{"compound": "hexagonal BaBr₂", "method": "r²SCAN+rVV10", "volume per atom [Å^3/atom]": 33.4, "measured": "BaBr2 (Pnma): volume = 33.90 Å³/atom (diffraction)"}
{"compound": "Al₂Sr₃Ge₂", "space_group": "Immm", "method": "r2SCAN", "volume per atom [Å^3/atom]": 28.3}
{"compound": "Cs3Tl5", "space_group": "R3m", "method": "r²SCAN+rVV10", "volume per atom [Å^3/atom]": 40.0}
{"compound": "Chevrel-phase Mo₆YSe₈", "method": "r2SCAN", "volume per atom [Å^3/atom]": 20.6}
{"compound": "Na2SrHgSb2", "space_group": "P3m1", "method": "PBEsol", "volume per atom [Å^3/atom]": 27.4}
{"compound": "AlNbTa₆", "space_group": "Pmm2", "method": "r2SCAN", "volume per atom [Å^3/atom]": 17.9}
{"compound": "HfCs₂F₆", "space_group": "Fm3̄m", "method": "r2SCAN", "volume per atom [Å^3/atom]": 21.8, "measured": "HfCs2F6 (P-3m1): volume = 19.65 Å³/atom (diffraction)"}
{"compound": "Li3Ge4Br11", "space_group": "C2", "method": "r²SCAN+D4", "volume per atom [Å^3/atom]": 28.1}
{"compound": "Ba₂GeC₃H₂", "space_group": "R3̄m", "method": "r2SCAN", "volume per atom [Å^3/atom]": 18.2}
{"compound": "Li₆NS", "space_group": "P3̄m1", "method": "r2SCAN", "volume per atom [Å^3/atom]": 15.3}
{"compound": "α-MoTe₂", "method": "r2SCAN", "volume per atom [Å^3/atom]": 27.0, "measured": "volume = 24.96 Å³/atom (diffraction)"}
{"compound": "Na2S", "space_group": "P63mc", "method": "PBEsol", "volume per atom [Å^3/atom]": 21.7, "measured": "Na2S (Fm-3m): volume = 23.39 Å³/atom (diffraction)"}
{"compound": "C2HN3", "space_group": "Cmc21", "method": "PBEsol", "volume per atom [Å^3/atom]": 5.7}
{"compound": "Cu₂Pd₃Sr", "space_group": "P6/mmm", "method": "PBEsol", "volume per atom [Å^3/atom]": 17.0}
{"compound": "NiSrAsH₂", "space_group": "P6̄m2", "method": "r2SCAN", "volume per atom [Å^3/atom]": 13.8}
{"compound": "cubic Na3PSe4", "space_group": "I-43m", "method": "r2SCAN", "volume per atom [Å^3/atom]": 24.4}